Simulation summary

## tetragonal copper zinc tin sulfide (Cu<sub>2</sub>ZnSnS<sub>4</sub>) (I-42m, no. 121), +3% uniaxial strain along [100]
EV93 results
theoretical smallest valence-to-conduction band gap at the same k-point: 0.332 eV

## tetragonal lanthanum iridium arsenide (LaIrAs) (I4<sub>1</sub>md, no. 109)
MN15-L results
N(E) within ~0.2 eV of E<sub>F</sub>: 0.513 states/eV per atom

## NbSi2 (P21/m)
WC results
N(E) within ~0.4 eV of E<sub>F</sub>: 0.404 states/eV per atom

## tetragonal perovskite PTO, -3.6% uniaxial strain along [100]
PBEsol on HSE06 bands+SOC results
hole mobility μ<sub>h</sub> at 300 K (averaged over directions): 55.30 cm² V⁻¹ s⁻¹
μ<sub>p</sub> (∥ stress, 300 K): 65.13 cm² V⁻¹ s⁻¹
300 K mobility of holes averaged over directions perpendicular to the stress: 50.38 cm² V⁻¹ s⁻¹

## trigonal RaP<sub>2</sub>O<sub>6</sub> (P-31m, no. 162), on the lattice of RaAs2O6
HSE06+BSE results
refractive index n at 589 nm with electron-hole interaction: 1.880

## rhombohedral lithium indium oxide (LiInO<sub>2</sub>) (R-3m, no. 166)
r2SCAN meta-GGA results
average volume per atom: 10.9 Å^3/atom

## tetragonal rubidium sodium cadmium selenide (RbNaCdSe<sub>2</sub>) (I-4m2, no. 119)
DFT (PBEsol) results
average volume per atom: 28.4 Å^3/atom

## monoclinic potassium bismuth oxide (KBiO<sub>2</sub>) (C2/c, no. 15)
revM06 results
theoretical energy band gap: 4.48 eV

## Zn4S2SeTe (Pm), +1.6% uniaxial strain along [100]
DFT-LDA results
E<sub>strain</sub>: 2.026 meV/atom
uniaxial normal stress (compression negative): 1.895 GPa

## orthorhombic intermetallic Nb<sub>3</sub>In (Cmmm, no. 65)
r2SCAN meta-GGA results
average volume per atom: 18.9 Å^3/atom
observed: Nb3In (Pm-3n): volume = 18.64 Å³/atom (diffraction)

## Ca2SeF2 (I4/mmm)
r2SCAN meta-GGA results
density ρ: 3.746 g/cm^3
mean distance to the closest neighbouring atom: 2.485 angstrom
lattice parameter a: 3.787 angstrom
lattice constant c: 12.19 angstrom
⟨d⟩ from the Ca site to its 4 NNs: 2.310 angstrom

## rhombohedral indium aluminum phosphide (InAl<sub>6</sub>P<sub>7</sub>) (R3m, no. 160)
PET-OMat-S+D3(BJ) (machine-learned potential) results
Voigt–Reuss–Hill shear modulus: 43.48 GPa
VRH-averaged elastic modulus E: 111.2 GPa
C<sub>11</sub>: 149.3 GPa
C<sub>12</sub>: 54.91 GPa
C<sub>13</sub>: 45.24 GPa
C<sub>33</sub>: 163.8 GPa

## rhombohedral HgZn<sub>4</sub>Se<sub>2</sub>Te<sub>3</sub> (R3m, no. 160), +2.4% uniaxial strain along [11-20]
GW (G₀W₀@r2SCAN) results
theoretical energy band gap: 0.62 eV

## full-Heusler NbFe<sub>2</sub>Al, -2% biaxial strain in the (110) plane
HSE06 hybrid DFT results
theoretical energy band gap: 0.87 eV

## tetragonal intermetallic Ni<sub>3</sub>CuAl<sub>4</sub> (P4/mmm, no. 123)
DFT (PBEsol) results
lowest zone-centre optic mode frequency (negative when imaginary): 112.9 cm-1

## Na3VS3Se (R3m), on the lattice of Ag3VS3Se
r2SCAN meta-GGA results
lowest zone-centre optic mode frequency (negative when imaginary): -107.5 cm-1

## Zr2CrN (P-3m1)
HSE06 hybrid DFT results
N(E) within ~0.4 eV of E<sub>F</sub>: 0.409 states/eV per atom
highest spin magnetic moment among all atomic sites: 4.312 Bohr magnetons

## monoclinic tin hafnium fluoride (Sn<sub>2</sub>HfF<sub>8</sub>) (C2/m, no. 12)
DFT-LDA results
theoretical smallest valence-to-conduction band gap at the same k-point: 3.783 eV

## monoclinic Cs<sub>2</sub>MoO<sub>2</sub>S<sub>2</sub> (C2/c, no. 15)
mTASK results
theoretical smallest valence-to-conduction band gap at the same k-point: 3.287 eV

## rhombohedral iridium (Ir) (R-3m, no. 166)
HSE06 hybrid DFT results
N(E) within ~0.2 eV of E<sub>F</sub>: 0.744 states/eV per atom
mean magnitude of the group velocity on the Fermi surface: 7.102 10⁵ m/s

## trigonal lithium ruthenium fluoride (LiRuF<sub>6</sub>) (P312, no. 149)
HSE06 hybrid DFT results
remark: without LO-TO splitting
highest phonon wavenumber at q = 0 (without LO–TO splitting): 675 cm-1

## BeZnGe2Sb4 (I-4)
DFT-LDA results
remark: doubtful: it includes the strain energy of another functional's geometry
ΔH<sub>f</sub>: 0.05 eV atom⁻¹

## TiRhPdAg (Pmmm), on the lattice of ZrRhPdAg
HSE06 hybrid DFT results
remark: without LO-TO splitting
highest phonon wavenumber at q = 0 (without LO–TO splitting): 206 cm-1

## rhombohedral cesium rubidium bismuth fluoride (CsRb<sub>2</sub>BiF<sub>6</sub>) (R3, no. 146)
PBEsol+D3(BJ) results
ΔH<sub>f</sub>: -2.69 eV atom⁻¹